Calculated properties

compound, symmetry, system, theory, remark, result, measured
MgPb3Se2Te2, #160, -, PET-OMat-S (machine-learned potential), -, C44 26.14 GPa; isotropic Poisson ratio (VRH) 0.292; isotropic aggregate VP 3.023 km s⁻¹; polycrystalline shear wave velocity 1.640 km s⁻¹; Debye temperature (elastic) 174.5 K, -
palladium platinum silicide PdPt2Si4, #166, -0.8% biaxial strain in the (0001) plane, r²SCAN, -, a 3.825 Å; unit-cell parameter c 26.10 Å; density ρ 9.172 g/cm3; average nearest-neighbour interatomic distance 2.474 Å; shortest Si–X distance (X in the first shell) 2.396 Å; longest Si bond length in the first coordination shell 2.680 Å, -
S3Sb4, #166, -, HSE06+D3(BJ), -, calculated band gap Eg 0.0 eV, -
F3P, #40, -, evGW0@PBEsol, -, calculated band gap Eg 10.4 eV, -
chromium cadmium carbide Cr2CdC, #8, spins up-up-down, LDA, doubtful, largest local spin magnetic moment μ_spin 0.002 μ_B, -
beryllium mercury zinc sulfide Be3HgZn3S7, #160, -, r²SCAN, -, calculated band gap Eg 1.7 eV, -
Hf2S2Se4W, #156, "+2.4% uniaxial strain along [1-100], other dimensions held", rev-vdW-DF2, -, "total energy per atom referenced to zero strain 5.337 meV per atom; σ (uniaxial, tension positive) 3.224 GPa", -
1T-HfS2, #164, -, r2SCAN+D3(BJ), -, bulk modulus B 40 GPa, bulk modulus = 31.9 GPa
intermetallic Sc4FeCo, #123, -, PET-OMat-S (machine-learned potential), -, formation enthalpy -0.2 eV/atom, -
GeHgLi2S3Se, #1, P1 order with 67% unlike pairs, GGA-PBEsol, -, energy relative to the ordered Cm structure 0.793 meV per atom, -
Ge2SSe, #123, -, r²SCAN, -, calculated band gap Eg 0.0 eV, "Ge2SSe (alloy, Pnma): band gap = 1.28 eV (optical absorption)"
rubidium aluminum phosphide RbAlP, #12, +1.6% uniaxial strain along [010], DD-r2SCANH, -, calculated band gap Eg 1.3 eV, -
HKP, #1, -, HSE, -, calculated band gap Eg 2.8 eV, -
hafnium gallium silicide Hf6Ga2Si, #123, -, MACE-MPA-0 (machine-learned potential), -, bulk modulus B 104 GPa, -
Li2HPS4, P1, -, GAM, -, formation enthalpy -0.6 eV/atom, -
magnesium mercury zinc telluride MgHg2ZnTe4, #25, -1% uniaxial strain along [001], TASK, -, calculated lowest direct band-gap energy E_dir 1.340 eV, -
strontium bismuth selenide Sr3Bi2Se6, #166, -, r2SCAN+D3(BJ), -, formation enthalpy -1.5 eV/atom, -
GePd2S6, #12, -, TM, -, strong optical absorption onset E_onset at 10 μm⁻¹ 1.293 eV; optical reflectivity at a wavelength of 589 nm 51.51 %; index of refraction at 589 nm 4.336; imaginary refractive index (589 nm) 2.701; index of refraction at 193 nm 2.031; imaginary refractive index (193 nm) 1.447, -
SrAl2O4, P21, -, r²SCAN, -, a 5.168 Å; lattice parameter b 8.814 Å; unit-cell parameter c 8.452 Å; density ρ 3.554 g/cm3; average nearest-neighbour interatomic distance 1.861 Å; β angle of the conventional unit cell 93.48 degrees, "a = 8.447, b = 8.816, c = 5.163 Å (diffraction, on the paper's own axes)"
magnesium aluminum tin oxide MgAl2SnO6, #164, at 3 GPa, PET-OMat-S+D3(BJ) (machine-learned potential), -, cell volume per atom 11 Å3/atom, -
CSe2, #136, -, HSE06+D3, -, CBM effective mass 1.22 m_e, -
BiP2Y3, #164, on the lattice of Y3As2Bi, HSE, -, calculated band gap Eg 0.0 eV, -
monoclinic Cu2GeS3, -, -, HSE, -, cell volume per atom 19 Å3/atom, -
Al2ZrTaN4, P2/m, -, r²SCAN, -, density ρ 8.065 g/cm3; average nearest-neighbour interatomic distance 2.084 Å; a 5.124 Å; lattice parameter b 2.955 Å; unit-cell parameter c 5.472 Å; β angle of the conventional unit cell 108.2 degrees, -